L12 Pt$_{3}$Zn
functional: GGA-PBEsol
atomic volume: 14.5 A^3/atom
experiment: volume = 14.75 Å³/atom (diffraction)

beta-MoB$_{2}$ (R$\bar{3}$m), (0001) in-plane biaxial strain of +1%
functional: PET-OMat-S (machine-learned potential)
atomic volume: 9.3 A^3/atom
experiment: unstrained MoB2 (P6/mmm): volume = 8.14 Å³/atom (diffraction)

cubic Zr$_{3}$TiN$_{4}$ (Pm$\bar{3}$m)
functional: GGA-PBE
atomic volume: 11.5 A^3/atom

SrIr2 (Fd-3m)
functional: GGA-PBEsol
atomic volume: 18.6 A^3/atom

HfWNb2N4 (P-6m2)
functional: PET-MAD-S 1.6 (machine-learned potential)
atomic volume: 10.7 A^3/atom

rhombohedral Al$_{2}$SbP (R$\bar{3}$m)
functional: r²SCAN
atomic volume: 19.6 A^3/atom

RbScS2 (R-3m)
functional: GGA-PBEsol
atomic volume: 23.5 A^3/atom
experiment: volume = 23.98 Å³/atom (293 K, diffraction)

zinc-blende BeSe (F$\bar{4}$3m), +0.75% strain applied along the [111] axis
functional: GGA-PBEsol
atomic volume: 17.0 A^3/atom

ZnO (F-43m)
functional: WC
atomic volume: 11.7 A^3/atom
experiment: ZnO (P63mc): volume = 11.90 Å³/atom (293 K, diffraction)

cubic Ti$_{3}$CdC (Pm$\bar{3}$m)
functional: GGA-PBEsol
atomic volume: 14.7 A^3/atom

CsCl (R-3m)
functional: PET-OMAD-S (machine-learned potential)
atomic volume: 33.5 A^3/atom
experiment: CsCl (Pm-3m): volume = 34.84 Å³/atom (diffraction)

L11 PtCu (R-3m)
functional: GGA-PBE
atomic volume: 14.0 A^3/atom

hcp Mg (P63/mmc), at 1 GPa
functional: PET-OMAD-S (machine-learned potential)
atomic volume: 21.8 A^3/atom
experiment: Mg (P63/mmc) at ambient pressure: volume = 23.79 Å³/atom (diffraction)

tetragonal CuIr (P4/mmm)
functional: optB86b-vdW
atomic volume: 13.2 A^3/atom

tetragonal HfZr$_{3}$N$_{4}$ (P4/mmm)
functional: SevenNet-0 (machine-learned potential)
atomic volume: 12.1 A^3/atom

trigonal Ga$_{2}$InN$_{3}$ (P3m1)
functional: LDA
atomic volume: 12.5 A^3/atom

α-quartz SiO$_{2}$ (P3$_{1}$21)
functional: WC
atomic volume: 12.3 A^3/atom
experiment: volume = 12.58 Å³/atom (298 K, diffraction)

wurtzite InN (P63mc), +3.6% biaxial strain in the (0001) plane
functional: r²SCAN
atomic volume: 16.3 A^3/atom
experiment: unstrained InN (P63mc): volume = 15.39 Å³/atom (diffraction)

anatase TiO2 (I41/amd)
functional: GGA-PBEsol
atomic volume: 11.3 A^3/atom
experiment: volume = 12.01 Å³/atom (diffraction)

tetragonal AlBP$_{2}$ (P$\bar{4}$m2), -1% strain applied along the [100] axis
functional: PET-OMAD-S (machine-learned potential)
atomic volume: 15.6 A^3/atom

cubic KLi$_{3}$I$_{4}$ (Pm$\bar{3}$m)
functional: GGA-PBE
atomic volume: 33.3 A^3/atom

fcc Zr
functional: WC
atomic volume: 22.4 A^3/atom
experiment: Zr (Im-3m): volume = 23.72 Å³/atom (diffraction)

rock-salt ScAs (Fm$\bar{3}$m), pressurized to 15 GPa
functional: GGA-PBEsol
atomic volume: 17.5 A^3/atom
experiment: ScAs (Fm-3m) at ambient pressure: volume = 20.39 Å³/atom (diffraction)

PtS (P42/mmc), -1% biaxial strain in the (001) plane
functional: GFN1-xTB (tight binding)
remark: doubtful: it relaxed to a cell whose proportions differ from the given one's by over 8%
atomic volume: 18.5 A^3/atom
experiment: unstrained PtS (P42/mmc): volume = 18.36 Å³/atom (diffraction)